Simulation summary

| formula | space group | system | theory | calculated E_g^dir [eV] | measured |
|---|---|---|---|---|---|
| CaWO4 | I41/a | - | HSE06@PBE | 5.848 | - |
| yttrium niobium oxide (YNbO4) | No. 4 | (100) slab, 10.2 Å film | HSE06+D3(BJ)-ATM | 4.179 | YNbO4 (C2/c): optical gap = 4.4 eV (at an unstated temperature, from Tauc plots of transmittance, on a single crystal) |
| InAlP2 | Pmn21 | (100) surface, 6.0 Å film | HSE06 | 2.175 | Al0.5In0.5P (alloy, F-43m): smallest direct gap = 2.69 eV (film, 5 K) |
| HfSSe | R3m | sheet, 4 layers | PBE0@PBE | 2.252 | - |
| O3-LiCoO2 | - | - | PBE | 1.061 | - |
| magnesium zinc oxide (MgZnO2) | No. 31 | (100) slab, 9.9 Å film | HSE06@PBE | 3.817 | MgZnO2 (alloy, P63mc): band gap = 4.5 eV (film) |
| gamma-InSe | No. 160 | 2D form, 2 layers | HSE06@PBE | 1.679 | bulk InSe (rhombohedral, R3m): smallest direct gap = 1.35 eV |
| tin zinc oxide (Sn3ZnO4) | No. 25 | 2D form, 2 layers | HSEsol | 2.254 | - |
| SnGe3Te4 | No. 8 | - | HSE06 | 0.512 | - |
| rock-salt BaO | No. 225 | - | HSE06 | 3.249 | smallest direct gap = 3.98 eV (NaCl type, single crystal, 2 K, direct gap at X point) |
| Na3PN2O6 | Imm2 | (010) surface, 15.7 Å film | revPBE | 2.391 | - |
| yttrium oxide (Y2O3) | - | film, in (0001) orientation,, about 10 Å thick, with Ga for the outermost Y | HSE06@PBE | 5.593 | - |